{"compound": "hexagonal CsCdBr3", "method": "HSE06+D3", "net magnetization [μ_B/atom]": 0.00}
{"compound": "ZnSbF7", "space_group": "Imma", "method": "r2SCAN+rVV10", "net magnetization [μ_B/atom]": 0.00}
{"compound": "HgTe", "space_group": "P3_221, no. 154", "experiment": "HgTe (F-43m): band gap 0 eV (a semimetal, at an unstated temperature)", "method": "HSE06", "calculated smallest direct gap [eV]": 1.27}
{"compound": "ThSn2 (021)", "space_group": "Cmcm, no. 63", "method": "PBE", "work function Φ [eV]": 4.17}
{"compound": "Cs2PdCd6", "space_group": "P-3m1, no. 164", "method": "r2SCAN", "volume per atom [A^3/atom]": 36.1}
{"compound": "LaIn3 (211)", "space_group": "Pm-3m, no. 221", "method": "r2SCAN", "surface energy σ [J m⁻²]": 0.67}
{"compound": "SnS:Na ([Na] = 10^18.8 cm⁻³, growth temperature 700 °C, anion share 1)", "method": "VASP (PBEsol with hybrid band edges)", "common logarithm of the number of holes per cubic centimeter": 19.88, "acceptor level measured from the valence-band edge [eV]": 0.00140, "log10 of the compensating charge density in cm⁻³": 14.68, "μ − μ_sat [eV]": -0.539}
{"compound": "CuZn (B2) structure at a richness in zinc of 0.7", "method": "Our DFT code (PBE, five facets)", "{100} area fraction [%]": 9.60, "dominant-facet area fraction [%]": 54.2, "work-function spread across facets [meV]": 145, "surface stress (mean) [N/m]": 1.14}
{"compound": "Zn2GeSe4", "space_group": "I-4", "system": "(100) surface", "method": "r2SCAN+rVV10", "ionisation energy I at the semilocal level [eV]": 6.75, "depth of the conduction band minimum below the vacuum level in semilocal DFT [eV]": 5.25}
{"compound": "SnO:Na ([Na] = 10^18.8 cm⁻³, growth temperature 500 °C, anion share 1)", "method": "Our DFT code (r2SCAN)", "common logarithm of the number of holes per cubic centimeter": 19.38, "acceptor level measured from the valence-band edge [eV]": 0.0606, "μ − μ_sat [eV]": -0.213}
{"compound": "Tl2Cd3Cl8", "space_group": "R-3m", "method": "r2SCAN+rVV10", "net magnetization [μ_B/atom]": 0.00}
{"compound": "Bi2MgGeO6", "space_group": "R3, no. 146", "system": "element: O, temperature: 1200, vacancies: 2", "method": "PET-MAD corrected by r2SCAN, by classical dynamics", "log₁₀ of the oxygen self-diffusion coefficient (or its upper limit) from molecular dynamics with a DFT-corrected interatomic potential at 1200 K with 2% of O sites vacant [cm²/s]": -5.94, "log₁₀ σ_O (ionic, 1200 K, 2% of O sites vacant, value or upper limit) [log₁₀ of S/cm]": -0.30, "activation energy of oxygen self-diffusion with 2% vacancies on the oxygen sublattice from molecular dynamics with a DFT-corrected interatomic potential [eV]": 0.36}